DFT results

Within DFT-LDA, ordered Mg0.75Zn0.25Se in No. 12 is found to have a calculated bandgap energy of 0.73 eV.

Within PBE+D3(BJ), WS2 in No. 194 (-0.8% biaxial strain parallel to (0001)) is found to have a mean atomic volume of 17.2 Å3/atom. Measurements on unstrained WS2 (P63/mmc) find a volume of 17.68 Å³/atom (diffraction).

wurtzite ZnO in P63mc was studied in GGA-PBE, where its VRH shear modulus G equals 41.08 GPa, its VRH Young's modulus equals 111.4 GPa, its C11 equals 188.3 GPa, its C12 equals 107.4 GPa and its C13 equals 93.72 GPa. When ZnO (P63mc) is measured, the shear modulus is 45.6 GPa (ceramic, pore-free), the Young's modulus is 119 GPa (ceramic, 298 K, 0.5% porosity), the C11 is 207 GPa (hexagonal, single crystal, 293 K, ultrasonic), the C12 is 120 GPa (zincite, single crystal, 298 K) and the C13 is 106.1 GPa (300 K).

SnPb3 in P-4m2 was studied in DFT-LDA (remark: doubtful: it includes the strain energy of another functional's geometry), where its E_form equals 0.27 eV per atom.

Within SevenNet-0 (machine-learned potential), MnRuAs in No. 189 is found to have a mean atomic volume of 14.9 Å3/atom. Experiment gives it a volume of 14.76 Å³/atom (diffraction).

Within PET-OMat-S (machine-learned potential), Na3BN2 in No. 14 (under biaxial strain of +1.6% in the (100) plane, other dimensions fixed) is found to have a ΔE vs. the undeformed cell of 2.268 meV per atom and a mean in-plane stress σ_∥ (positive = tensile) of 1.521 GPa.

Within DFT-LDA, LaIrSi3 in No. 107 is found to have a mean atomic volume of 17.6 Å3/atom. Experimentally, it has a volume of 17.99 Å³/atom (diffraction).

Fe2Ni3 in No. 166 (-0.75% biaxial strain parallel to (0001)) was studied in EAM (force field), where its mean atomic volume equals 10.8 Å3/atom.

Within GGA-PBEsol, Cd3SeTe2 in Imm2 (-1.5% biaxial strain in the (010) plane) is found to have a CBM effective mass of 0.05 m₀.

Within LAK, moschelite (HgI) in I4/mmm (-0.75% uniaxial strain along [100]) (remark: doubtful) is found to have a hole effective mass m_h* harmonically averaged over directions of 0.603 m₀.

AlB5N3P3 in No. 8 was studied in r²SCAN (remark: doubtful), where its hole effective mass m_h* harmonically averaged over directions equals 0.413 m₀.

Ni3Cd3AlAs in No. 25 (at 7.5 GPa) was studied in GGA-PBE, where its density of electronic states g(E) within roughly 0.2 eV on either side of the Fermi level equals 0.348 states/eV per atom.

Within GGA-PBEsol, Nb5Se4 in No. 87 is found to have a calculated bandgap energy of 0.00 eV. When it is measured, the band gap is 0 eV (a metal, no gap).

Within GGA-PBE, Rh3Ni2B4 in No. 194 is found to have a net magnetic moment μ of 0.00 μB per atom.

Within TPSS, Zr2InC MAX phase is found to have a density of electronic states g(E) within roughly 0.2 eV on either side of the Fermi level of 0.284 states/eV per atom.

Within GGA-PBE, Sr4AlVO8 in No. 12 is found to have a mean atomic volume of 13.2 Å3/atom.